* Li2O (Pnma), -1% uniaxial strain along [010]: DFT-HSE06 calculated E<sub>gap</sub> 7.61 eV; vs experimental value: unstrained Li2O (Fm-3m): band gap = 8.0 eV
* Ca2Ag3Au (R-3m), on the lattice of Ca2Pd3Au: DFT-r2SCAN mean NN distance 2.882 Å, ⟨d⟩ from the Ag site to its 6 NNs 2.741 Å
* ordered Sn<sub>0.75</sub>Ge<sub>0.25</sub>S<sub>0.5</sub>Se<sub>1.5</sub> (P3m1): HSE06+D3(BJ) calculated E<sub>g</sub>^dir 1.101 eV
* InAuSb<sub>2</sub> (P4mm): r2SCAN+D3(BJ)-ATM E<sub>form</sub> 0.17 eV per atom
* SnLaRbBr<sub>6</sub> (P312), (11-20) in-plane biaxial strain of +1%: DFT-PBEsol (remark: without LO-TO splitting) highest optical phonon frequency at Γ 166 cm^-1
* CdZnTe2 (Pmn21): DFT-HSE06 calculated E<sub>gap</sub> 1.76 eV
* Al<sub>2</sub>ScCNO (R-3m), +1.5% [11-20] uniaxial strain: SevenNet-l3i5+D3(BJ) (machine-learned potential) (remark: without LO-TO splitting) highest optical phonon frequency at Γ 738 cm^-1
* AgMgCsS<sub>2</sub> (Cmme), (010) in-plane biaxial strain of +1.5%: PET-OMAD-S+D3(BJ) (machine-learned potential) lowest optical-branch frequency at the BZ center (negative for an imaginary mode) 31.30 cm^-1
* K4H2O2BrCl (Pm): DFT-PBEsol low-frequency dielectric constant 6.8
* Ti<sub>2</sub>BN (Cmcm): BEEF-vdW calculated E<sub>gap</sub> 0.00 eV
* FeRh<sub>2</sub>Hf (P4/mmm): DFT-HSE06 (remark: not the ground state) V/N 15.2 Å3/atom
* HfOsIrAl (F-43m): DFT-PBEsol E<sub>form</sub> -0.82 eV per atom
* Cs<sub>2</sub>SCl<sub>4</sub>Br<sub>2</sub> (I4/mmm): WC lowest optical-branch frequency at the BZ center (negative for an imaginary mode) 45.76 cm^-1
* ordered Y<sub>2</sub>In<sub>1.5</sub>Ga<sub>0.5</sub>Se (Pm), +2.4% strain along [010], no Poisson relaxation: DFT-r2SCAN mean NN distance 2.843 Å, distance from indium to the closest atom in its first coordination shell 2.621 Å, maximum distance from In to its first-shell neighbors 2.750 Å
* ordered Hg<sub>0.5</sub>Zn<sub>0.5</sub>S<sub>0.5</sub>Te<sub>0.5</sub> (I2<sub>1</sub>2<sub>1</sub>2<sub>1</sub>): Stillinger-Weber (force field) lowest optical-branch frequency at the BZ center (negative for an imaginary mode) 72.51 cm^-1
* Al<sub>6</sub>Ag (C2/m): MACE-MPA-0 (machine-learned potential) V/N 16.6 Å3/atom